Calculated properties

According to PBEsol, NaTlFe2O4 [C2] (remark: without LO-TO splitting) has a top optical phonon of 668 cm⁻¹.
At the rVV10 level, SrPb₂O₂Cl₂ [C2/m] shows a shear modulus (Hill average) of 12.61 GPa, a Young's modulus (Hill average) of 33.06 GPa and a Poisson's ratio (Hill average) of 0.311.
According to PET-MAD-S 1.6 (machine-learned potential), Cs₂AuCl [R3m] has an energy of formation of -1.2 eV per atom.
At the PBEsol level, Zn₅S₃SeTe [Imm2] (remark: without LO-TO splitting) shows a top optical phonon of 311 cm⁻¹.
According to DD-RSH-CAM, K₂RbBiF₆ [R3] has a theoretical band gap of 9.4 eV.
According to PBEsol, ordered Mg₀.₂₅Zn₀.₇₅S [Pmm2] has an energy of formation of -1.0 eV per atom.
According to optB88-vdW, Sc6Bi2SbS3 [C2/m] (-1.6% uniaxial strain along [010]) has a density of states within about 0.4 eV of the Fermi level of 0.526 states/eV per atom.
According to PET-OMat-S (machine-learned potential), TaRuBi [F-43m] has a bulk modulus of 167 GPa.
According to HSE06, ordered AlP₀.₇₅Sb₀.₂₅ [R3m] has a theoretical band gap of 0.7 eV.
At the HSE06 level, MoPd2Au2 [P-3m1] shows a lowest optical phonon at the zone centre (negative if imaginary) of 32.95 cm⁻¹.
At the r2SCAN level, CuCdAlS₃ [Cm] shows a lattice constant a of 12.82 Å, a lattice constant b of 3.834 Å, a lattice constant c of 5.531 Å, a density of 4.045 g/cm³, a mean distance to the nearest neighbour of 2.300 Å and a β of the conventional cell of 115.4 °.
At the HSE06 level, BeO [P42/mnm] (+1% uniaxial strain along [110]) shows a lowest optical phonon at the zone centre (negative if imaginary) of 195.0 cm⁻¹.
According to LDA, zircon-type LuVO₄ (P = 6 GPa) has a static permittivity of 11.
According to MEAM (force field), L12 VPt₃ (uniaxial strain ∥ [111]: -1%) has a volume of 14 Å³ per atom. Experiment gives unstrained VPt3 (Pm-3m) a volume of 14.59 Å³/atom (diffraction).
According to r2SCAN, CuAgMnSnSe₄ [I4̄] (lattice fixed to that of CuAgHgSnSe₄) has a theoretical band gap of 0.0 eV.
At the r2SCAN level, Cd₃Zn₃S₅Te [P3m1] shows a volume of 24 Å³ per atom.